First-principles data

SevenNet-0 (machine-learned potential) gives CuTaW₂ (space group No. 99) a bulk modulus K of 224 GPa.
PBEsol predicts that MgO (space group Fm-3m) (-2.4% biaxial strain in the (111) plane) has a bulk modulus K of 185 GPa. Measurements on unstrained MgO (cubic, Fm-3m) find a bulk modulus of 160 GPa.
PBEsol gives B2 AlNi a bulk modulus K of 174 GPa. When it is measured, the bulk modulus is 158 GPa.
PET-MAD-S 1.6 (machine-learned potential) gives Nb2WCN2 (space group P3m1) a bulk modulus K of 279 GPa.